Computed values

formula & symmetry & system & functional & remark & theoretical E$_{g}$ [eV] & experimental value \\
\hline
CaSnSe$_{2}$ & R$\bar{3}$m & +1.5% (11$\bar{2}$0) biaxial strain & mBJ & - & 1.6 & - \\
GeSb$_{2}$S$_{4}$ & - & 2D sheet & DFT-LDA & doubtful: the gap is so narrow that the bands may be crossed or inverted & 0.1 & - \\
Mg$_{4}$CBr$_{4}$ & I4/mmm & - & GW (G0W0@PBE) & - & 1.6 & - \\
Mg$_{2}$ZnO$_{3}$ & P$\bar{3}$m1 & -2.4% (0001) biaxial strain, out-of-plane dimension fixed & GW (G0W0@PBE) & - & 5.5 & - \\
AlB3N3P & Pmm2 & - & PBE+D3(BJ) & - & 0.0 & - \\
cubic CaZrO$_{3}$ & Pm$\bar{3}$m & initialized in Pm-3m symmetry & GW (G0W0@PBE) & - & 4.8 & - \\
CuGaW$_{2}$O$_{8}$ & C2/c & +2% (100) biaxial strain & WC & - & 0.8 & - \\
Ga2AlN3 & Cmc21 & -0.8% biaxial strain in the (001) plane & HSE06@PBE & - & 4.0 & Ga2AlN3 (alloy, P63mc): band gap = 4.09 eV (film, photoluminescence peak) \\
BaSrW$_{2}$O$_{8}$ & I$\bar{4}$ & +2.25% (001) biaxial strain & HSE & - & 5.9 & - \\
ZnIn$_{2}$O$_{4}$ & Pnma & +2.4% strain along [100], no Poisson relaxation & r²SCAN & - & 1.1 & - \\
InVO4 & I41/a & - & mBJ & - & 2.8 & - \\
BaSrZr$_{2}$Te$_{6}$ & P$\bar{6}$m2 & - & PBE+rVV10L & - & 0.0 & - \\